DFT results

Fe7AlN2 [Fm-3m, cubic] by r²SCAN -> cell volume per atom 10.9 Å³/atom
PO2 [Pnma, orthorhombic] by HSE -> computed E_g (direct) 6.74 eV
CrSbO3 [Pnma, orthorhombic] by HSE -> mean altermagnetic spin-splitting energy calculated with the HSE06 hybrid functional 0.043 eV
Ni2WO6 [P312, trigonal] by r2SCAN+U -> E_form -1.42 eV per atom
KFe2OF5 [P4/mmm, tetragonal] by r2SCAN+U -> mass per unit volume 3.58 g/cm³, E_compound − E_competing phases 61 meV/atom
Ag2TeO2 [R-3m, rhombohedral] by PET-MAD, harmonic, on a structure that the potential relaxed and DFT didn't -> lowest Γ-point optical phonon frequency from a machine-learned potential (negative if imaginary) 32 cm^-1, highest Γ-point phonon frequency without LO-TO splitting (machine-learning potential) 699 cm^-1, lowest phonon frequency at cell-doubling wavevectors from a machine-learning potential (negative if imaginary) -19 cm^-1, most negative phonon frequency (MLIP, 0 if no imaginary modes) -19 cm^-1, upper limit of the phonon spectrum predicted by an ML potential 703 cm^-1
LaCu3AlTc3O12 [P2/c] by r2SCAN+U, by a search for non-collinear orders -> net moment μ_net with unconstrained spin directions 0.65 μB per formula unit
Mg3SbN [R-3m] by HSE -> computed E_g (direct) 1.80 eV, computed band gap including spin-orbit coupling 1.25 eV; vs expt.: Mg3SbN (Pm-3m): smallest direct gap = 1.3 eV (film, 295 K, optical absorption onset)
Gd3In5O12 [R-3, rhombohedral] by r²SCAN -> modulus of rigidity 55 GPa, Young's modulus of elasticity 147 GPa
MgZr2O5 [Cmcm] by HSE -> computed E_gap 6.03 eV
ZnGa2SiS6 [P2, monoclinic], spin polarization neglected by r2SCAN+rVV10 -> computed E_gap 1.77 eV
SrCuSb2O5 [P1] by r²SCAN -> mass per unit volume 5.34 g/cm³, E_compound − E_competing phases 200 meV/atom, cohesive energy E_c 4.40 eV per atom